Crystal	Space group	Theory	Remark	Result	experiment
FePt4PdSb	P4/mmm	SevenNet-0 (machine-learned potential)	-	C44 55.53 GPa; highest Γ-point phonon frequency of the simulation cell 188.9 1/cm; Poisson's ratio (Voigt–Reuss–Hill average) 0.361; longitudinal acoustic velocity (polycrystalline average) 3.980 km/s; polycrystalline shear wave velocity 1.858 km/s; Θ<sub>D</sub> (elastic) 241.5 K	-
Cd<sub>7</sub>Se<sub>5</sub>Te<sub>2</sub>	R3m	MACE-MPA-0 (machine-learned potential)	-	C44 11.32 GPa; Poisson's ratio (Voigt–Reuss–Hill average) 0.344; longitudinal acoustic velocity (polycrystalline average) 3.229 km/s; polycrystalline shear wave velocity 1.573 km/s; Θ<sub>D</sub> (elastic) 165.6 K	-
BeTiIrAl	F-43m	DFT (PBEsol)	-	C44 137.0 GPa; Poisson's ratio (Voigt–Reuss–Hill average) 0.326; longitudinal acoustic velocity (polycrystalline average) 5.774 km/s; polycrystalline shear wave velocity 2.935 km/s; Θ<sub>D</sub> (elastic) 414.8 K	-
Sc<sub>3</sub>CoAg<sub>2</sub>	P4/mmm	PET-OMat-S (machine-learned potential)	-	C44 45.26 GPa; Poisson's ratio (Voigt–Reuss–Hill average) 0.334; longitudinal acoustic velocity (polycrystalline average) 4.651 km/s; polycrystalline shear wave velocity 2.323 km/s; Θ<sub>D</sub> (elastic) 292.9 K	-
TiW<sub>2</sub>	P6<sub>3</sub>/mmc	SevenNet-0 (machine-learned potential)	-	C44 32.18 GPa; Poisson's ratio (Voigt–Reuss–Hill average) 0.400; longitudinal acoustic velocity (polycrystalline average) 4.299 km/s; polycrystalline shear wave velocity 1.756 km/s; Θ<sub>D</sub> (elastic) 228.2 K	-
IrSi<sub>2</sub>	Fm-3m	BEEF-vdW	-	C44 28.35 GPa; Poisson's ratio (Voigt–Reuss–Hill average) 0.449; longitudinal acoustic velocity (polycrystalline average) 4.783 km/s; polycrystalline shear wave velocity 1.457 km/s; Θ<sub>D</sub> (elastic) 197.8 K	-
Cu<sub>2</sub>CdTiTe<sub>4</sub>	I-42m	PET-OMat-S (machine-learned potential)	-	C44 15.05 GPa; Poisson's ratio (Voigt–Reuss–Hill average) 0.381; longitudinal acoustic velocity (polycrystalline average) 3.363 km/s; polycrystalline shear wave velocity 1.474 km/s; Θ<sub>D</sub> (elastic) 160.3 K	-
Fe<sub>7</sub>Pd<sub>2</sub>	P-3m1	EAM (force field)	-	C44 59.70 GPa; Poisson's ratio (Voigt–Reuss–Hill average) 0.331; longitudinal acoustic velocity (polycrystalline average) 5.503 km/s; polycrystalline shear wave velocity 2.764 km/s; Θ<sub>D</sub> (elastic) 400.1 K	-
SrTe3	P-421m	SevenNet-0 (machine-learned potential)	doubtful	C44 9.18 GPa; Poisson's ratio (Voigt–Reuss–Hill average) 0.331; longitudinal acoustic velocity (polycrystalline average) 2.749 km/s; polycrystalline shear wave velocity 1.383 km/s; Θ<sub>D</sub> (elastic) 143.1 K	-
MgZn<sub>4</sub>S<sub>3</sub>Te<sub>2</sub>	R3m	PET-OMat-S (machine-learned potential)	-	C44 13.98 GPa; Poisson's ratio (Voigt–Reuss–Hill average) 0.322; longitudinal acoustic velocity (polycrystalline average) 4.247 km/s; polycrystalline shear wave velocity 2.178 km/s; Θ<sub>D</sub> (elastic) 250.0 K	-
VPdS<sub>2</sub>	P-6m2	MACE-MPA-0 (machine-learned potential)	-	C44 10.12 GPa; Poisson's ratio (Voigt–Reuss–Hill average) 0.365; longitudinal acoustic velocity (polycrystalline average) 4.769 km/s; polycrystalline shear wave velocity 2.199 km/s; Θ<sub>D</sub> (elastic) 290.9 K	-
Pb<sub>3</sub>ZnTe<sub>4</sub>	R-3m	DFT (PBEsol)	-	C44 18.62 GPa; Poisson's ratio (Voigt–Reuss–Hill average) 0.399; longitudinal acoustic velocity (polycrystalline average) 2.757 km/s; polycrystalline shear wave velocity 1.130 km/s; Θ<sub>D</sub> (elastic) 121.9 K	-
Sc6N	P-31m	MACE-MPA-0 (machine-learned potential)	-	C44 21.74 GPa; Poisson's ratio (Voigt–Reuss–Hill average) 0.271; longitudinal acoustic velocity (polycrystalline average) 5.616 km/s; polycrystalline shear wave velocity 3.146 km/s; Θ<sub>D</sub> (elastic) 377.2 K	-
Nb<sub>2</sub>ZnAl<sub>3</sub>	R-3m	MACE-MPA-0 (machine-learned potential)	-	C44 80.26 GPa; Poisson's ratio (Voigt–Reuss–Hill average) 0.268; longitudinal acoustic velocity (polycrystalline average) 6.818 km/s; polycrystalline shear wave velocity 3.838 km/s; Θ<sub>D</sub> (elastic) 506.9 K	-
Co<sub>3</sub>Cu<sub>5</sub>	P4mm	SevenNet-l3i5 (machine-learned potential)	-	C44 88.63 GPa; Poisson's ratio (Voigt–Reuss–Hill average) 0.367	-
hexagonal niobium disilicide	-	PET-OMat-S (machine-learned potential)	-	C44 117.1 GPa; Poisson's ratio (Voigt–Reuss–Hill average) 0.210; longitudinal acoustic velocity (polycrystalline average) 7.751 km/s; polycrystalline shear wave velocity 4.694 km/s; Θ<sub>D</sub> (elastic) 629.1 K	C44 145.3 GPa (single crystal, resonant ultrasound spectroscopy), Poisson's ratio 0.18 (295 K, resonant ultrasound), Debye temperature 579 K (calorimetric, low-temperature specific heat)
Sn<sub>2</sub>Hg<sub>2</sub>SeTe<sub>3</sub>	R-3m	PET-MAD-S 1.6 (machine-learned potential)	-	C44 5.47 GPa; Poisson's ratio (Voigt–Reuss–Hill average) 0.432; longitudinal acoustic velocity (polycrystalline average) 2.609 km/s; polycrystalline shear wave velocity 0.901 km/s; Θ<sub>D</sub> (elastic) 99.15 K	-
GdNiO<sub>2</sub>	R-3m	MACE-MPA-0 (machine-learned potential)	-	C44 39.32 GPa; Poisson's ratio (Voigt–Reuss–Hill average) 0.316; longitudinal acoustic velocity (polycrystalline average) 5.434 km/s; polycrystalline shear wave velocity 2.817 km/s; Θ<sub>D</sub> (elastic) 364.1 K	-
Hg<sub>4</sub>MgSe<sub>2</sub>Te<sub>3</sub>	R3m	MACE-MPA-0 (machine-learned potential)	-	C44 11.86 GPa; Poisson's ratio (Voigt–Reuss–Hill average) 0.327; longitudinal acoustic velocity (polycrystalline average) 2.872 km/s; polycrystalline shear wave velocity 1.455 km/s; Θ<sub>D</sub> (elastic) 150.1 K	-
ZrTiV<sub>3</sub>Fe	R3m	PET-OMat-S (machine-learned potential)	-	C44 48.96 GPa; Poisson's ratio (Voigt–Reuss–Hill average) 0.360; longitudinal acoustic velocity (polycrystalline average) 5.782 km/s; polycrystalline shear wave velocity 2.703 km/s; Θ<sub>D</sub> (elastic) 366.3 K	-
WMoPt<sub>2</sub>	P4/mmm	SevenNet-l3i5 (machine-learned potential)	-	C44 126.5 GPa; Poisson's ratio (Voigt–Reuss–Hill average) 0.366; longitudinal acoustic velocity (polycrystalline average) 4.775 km/s; polycrystalline shear wave velocity 2.193 km/s; Θ<sub>D</sub> (elastic) 294.6 K	-
V<sub>2</sub>CoNi<sub>2</sub>Si<sub>4</sub>	P3m1	PET-OMat-S (machine-learned potential)	-	C44 72.12 GPa; Poisson's ratio (Voigt–Reuss–Hill average) 0.359; longitudinal acoustic velocity (polycrystalline average) 6.439 km/s; polycrystalline shear wave velocity 3.022 km/s; Θ<sub>D</sub> (elastic) 425.0 K	-
Ta<sub>7</sub>Rh<sub>6</sub>	R-3m	MACE-MPA-0 (machine-learned potential)	-	C44 47.29 GPa; Poisson's ratio (Voigt–Reuss–Hill average) 0.350; longitudinal acoustic velocity (polycrystalline average) 4.557 km/s; polycrystalline shear wave velocity 2.188 km/s; Θ<sub>D</sub> (elastic) 289.2 K	-
SrAgTeBr	P4/nmm	PET-OMat-S (machine-learned potential)	-	C44 12.93 GPa; Poisson's ratio (Voigt–Reuss–Hill average) 0.328; longitudinal acoustic velocity (polycrystalline average) 2.787 km/s; polycrystalline shear wave velocity 1.411 km/s; Θ<sub>D</sub> (elastic) 153.4 K	-
HfNiAgAl	F-43m	HSE12	-	C44 75.51 GPa; Poisson's ratio (Voigt–Reuss–Hill average) 0.376	-
Cs<sub>3</sub>In<sub>3</sub>As<sub>2</sub>	R-3m	MACE-MPA-0 (machine-learned potential)	-	C44 8.88 GPa; Poisson's ratio (Voigt–Reuss–Hill average) 0.254; longitudinal acoustic velocity (polycrystalline average) 2.269 km/s; polycrystalline shear wave velocity 1.304 km/s; Θ<sub>D</sub> (elastic) 128.0 K	-
Nb8Pb	I4/mmm	PET-OMAD-S (machine-learned potential)	-	C44 35.96 GPa; Poisson's ratio (Voigt–Reuss–Hill average) 0.395; longitudinal acoustic velocity (polycrystalline average) 4.399 km/s; polycrystalline shear wave velocity 1.833 km/s; Θ<sub>D</sub> (elastic) 234.3 K	-
BaPtTeO6	P312	MACE-MPA-0 (machine-learned potential)	-	C44 33.64 GPa; Poisson's ratio (Voigt–Reuss–Hill average) 0.310; longitudinal acoustic velocity (polycrystalline average) 4.689 km/s; polycrystalline shear wave velocity 2.460 km/s; Θ<sub>D</sub> (elastic) 324.6 K	-
Ta<sub>4</sub>Zr<sub>3</sub>W	P4/mmm	PET-OMAD-S (machine-learned potential)	-	C44 34.82 GPa; Poisson's ratio (Voigt–Reuss–Hill average) 0.403; longitudinal acoustic velocity (polycrystalline average) 3.593 km/s; polycrystalline shear wave velocity 1.446 km/s; Θ<sub>D</sub> (elastic) 183.3 K	-
LaAuAl	P-6m2	SevenNet-0 (machine-learned potential)	-	C44 20.31 GPa; Poisson's ratio (Voigt–Reuss–Hill average) 0.377; longitudinal acoustic velocity (polycrystalline average) 3.163 km/s; polycrystalline shear wave velocity 1.405 km/s; Θ<sub>D</sub> (elastic) 162.6 K	-
Ta<sub>3</sub>Nb<sub>2</sub>Rh	P4/mmm	SevenNet-l3i5 (machine-learned potential)	-	C44 38.81 GPa; Poisson's ratio (Voigt–Reuss–Hill average) 0.414; longitudinal acoustic velocity (polycrystalline average) 4.467 km/s; polycrystalline shear wave velocity 1.711 km/s; Θ<sub>D</sub> (elastic) 222.1 K	-
LaY2Fe9	R-3m	SevenNet-l3i5 (machine-learned potential)	-	C44 24.88 GPa; Poisson's ratio (Voigt–Reuss–Hill average) 0.367; longitudinal acoustic velocity (polycrystalline average) 4.374 km/s; polycrystalline shear wave velocity 2.004 km/s; Θ<sub>D</sub> (elastic) 267.9 K	-